How well do first-principles methods describe K5YbMo4O16 (C2/c)?

Volume
- lab: 16.53 Å³/atom (diffraction)
- calculated, r²SCAN: 16.58 Å³/atom